AlGa3Sb4 [P-43m], +2.4% uniaxial strain along [111]
functional: PET-MAD-S 1.6+D3(BJ) (machine-learned potential)
V/N: 29.0 A^3/atom

cubic perovskite barium metastannate
functional: PET-OMat-S (machine-learned potential)
V/N: 14.7 A^3/atom
experiment: volume 13.87 Å³/atom (diffraction)